Calculated properties

ZrCo5 [F-43m] was studied in PET-OMat-S (machine-learned potential), where its formation energy per atom equals -0.13 eV/atom.

Within r2SCAN, Ga₃InAs₄ [No. 156] is found to have a cell volume per atom of 24.2 Å³ per atom.

Cd₃Zn₅S₄Se₄ [No. 156] was studied in vdW-DF3-opt2, where its calculated direct band gap equals 0.571 eV.

Within r2SCAN, YSc6InN8 [C2/m] is found to have a calculated energy gap of 0.80 eV.

Within PBEsol, Hf3Ru [Pm-3n] is found to have a R(589 nm) of 65.58 %, a refractive index at a wavelength of 589 nm of 4.107, an imaginary part of the refractive index at 589 nm of 4.652, a refractive index at a wavelength of 193 nm of 1.829 and an imaginary part of the refractive index at 193 nm of 2.165.

Within LAK, AuInSn4 [I-4m2] is found to have a density of states within about 0.2 eV of the Fermi energy of 0.522 states/eV per atom.

Within AM05, CdZn₄O₅ [No. 71] is found to have a calculated direct band gap of 0.438 eV.

TiAgZn₆ [No. 123] was studied in BEEF-vdW, where its density of states within about 0.2 eV of the Fermi energy equals 0.402 states/eV per atom.

TaRhNi₄ [No. 216] was studied in HSE06, where its calculated energy gap equals 0.00 eV.

ZrNi₃Si₂ [No. 12] was studied in r2SCAN, where its cell volume per atom equals 13.0 Å³ per atom.

CuAgAl₂Te₄ [No. 40] was studied in LDA, where its cell volume per atom equals 28.3 Å³ per atom.

CsMnBiCl6 [P312] was studied in r2SCAN0, where its calculated energy gap equals 5.73 eV.

CsNaGeF6 [P312] was studied in PBEsol, where its total (electronic + ionic) dielectric constant equals 5.3.

Within r2SCAN+D3(BJ), SeS [No. 1] (under an applied pressure of 6 GPa) is found to have a cell volume per atom of 20.5 Å³ per atom.

Within PBEsol, HfRuRhIn [P-43m] is found to have a modulus of rigidity (Hill average) of 94.12 GPa, a Hill-averaged Young's modulus of 244.6 GPa, a highest zone-center phonon frequency of the computed cell of 224.9 cm^-1, an energy relative to the ordered F-43m structure of -8.293 meV per atom, a Hill-averaged Poisson ratio of 0.299 and a speed of sound (longitudinal, polycrystalline) of 5.078 km s⁻¹.

InGa₂BP₄ [No. 1] was studied in PBEsol, where its energy relative to the ordered Amm2 structure equals -11.28 meV per atom.

Within HSEsol, ErNiSb [No. 216] (constrained to the ErNiBi lattice) is found to have a maximum local spin moment of 3.016 μ_B.

Within HSE06, Co₃Pd₄Ni [No. 25] (under uniaxial strain of +0.5% in the [010] direction) is found to have a density of states within about 0.2 eV of the Fermi energy of 0.384 states/eV per atom, a spin polarization P close to the Fermi level of -47.47 % and a maximum local spin moment of 2.438 μ_B.

Within PBEsol, PbCaSn₂O₆ [No. 123] is found to have a cell volume per atom of 13.3 Å³ per atom.

C₇H₄Cl₂O [No. 4] ((001) plane strained biaxially by +3%) was studied in r2SCAN+D3(BJ), where its cell volume per atom equals 12.6 Å³ per atom. As measured, unstrained C7H4Cl2O (P21) has a volume of 12.56 Å³/atom (120 K, diffraction).

Within r2SCAN+SOC, Li2CdSTe [P3m1] (+1.5% biaxial strain in the (0001) plane) is found to have a direction-averaged hole mass mh (harmonic mean) of 0.352 m₀.

Ba2CoOsO6 [P4/mmm] (P4/mmm order with 67% unlike pairs) was studied in PBEsol, where its mass per unit volume equals 8.208 g/cm³ and its average nearest-neighbor distance ⟨dNN⟩ equals 2.106 Å.

Ni6CoSi7 [P4/mmm] was studied in MACE-MPA-0 (machine-learned potential) (remark: without LO-TO splitting), where its highest Γ-point phonon frequency equals 350 cm^-1.

Within SevenNet-0 (machine-learned potential), Ca₂MoO₅ [No. 5] ((001) plane strained biaxially by -1.5%) is found to have a cell volume per atom of 15.3 Å³ per atom.

Within vdW-DF2, TaCo₄Al₅ [No. 123] is found to have a formation energy per atom of -0.54 eV/atom.

Ag3P11 [Cm] (-4.5% biaxial strain in the (001) plane, other dimensions held) was studied in HSE06, where its calculated energy gap equals 1.28 eV.

Cu₄ScInAl₂S₄Se₄ [No. 5] ((100) plane strained biaxially by -1%) was studied in CHGNet 0.3.0 (machine-learned potential), where its cell volume per atom equals 21.5 Å³ per atom.

Within WC, IrAsS [Pmn21] (remark: doubtful: it includes the strain energy of another functional's geometry) is found to have a formation energy per atom of -0.60 eV/atom.

Within optB88-vdW, Ga₇AlTe₈ [No. 156] (remark: doubtful: it includes the strain energy of another functional's geometry) is found to have a formation energy per atom of -0.36 eV/atom.

Within PBEsol, VSn₃S₇Se [No. 156] is found to have a net magnetic moment μ of 0.09 μB per atom.

Within TASK, Sc₃CoIn₂ [No. 123] is found to have a net magnetic moment μ of 0.06 μB per atom.

Zr₂N₂O [No. 139] ((100) plane strained biaxially by +1%) was studied in DSH, where its calculated energy gap equals 3.40 eV.